Computed values

## Bi2Sc6SbS3 (space group C2/m), uniaxial strain ε = +0.8% along [010]
r2SCAN results
volume: 22 Å³/atom

## NaPSe3 (space group C2/m)
PET-OMat-S (machine-learned potential) results
volume: 28 Å³/atom

## Zn2NbTi (space group P4/mmm)
OFR2 results
volume: 15 Å³/atom

## CoZrMg (space group Cmcm), external pressure of 9 GPa
vdW-DF3-opt1 results
volume: 16 Å³/atom

## Al2InNAs2 (space group P3m1), (0001) plane strained biaxially by +1.5%
PBEsol+D3(BJ) results
volume: 20 Å³/atom

## tetragonal Pt2Si, (100) plane strained biaxially by -2.4%
PET-OMAD-S (machine-learned potential) results
volume: 15 Å³/atom
measured: unstrained Pt2Si (I4/mmm): volume = 15.49 Å³/atom (diffraction)

## Rb3CsTe2 (space group P-4m2)
HSE06 results
volume: 54 Å³/atom

## AlZnNi4Zr2 (space group P-3m1)
r2SCAN+rVV10 results
volume: 14 Å³/atom

## Hf2N2Se (space group P-3m1)
PET-OMat-S (machine-learned potential) results
volume: 15 Å³/atom

## Cd3MgS4 (space group R3m), (10-10) plane strained biaxially by -1.5%
PET-OMAD-S (machine-learned potential) results
volume: 24 Å³/atom

## K2Li2SeTe (space group P4mm), -1.2% uniaxial strain along [110]
HSE06 results
volume: 27 Å³/atom

## MgCd4O5 (space group I-4), -0.75% uniaxial strain along [001]
PBEsol0+SOC results
volume: 15 Å³/atom

## MgLa2HfO6 (space group R-3)
PBEsol results
volume: 13 Å³/atom

## Hf3SnO8 (space group P-43m)
SOGGA11 results
volume: 11 Å³/atom

## Al3In4P2Sb5 (space group R3m)
r2SCAN+rVV10 results
volume: 30 Å³/atom

## RuMoTi2 (space group Fm-3m)
AM05 results
volume: 15 Å³/atom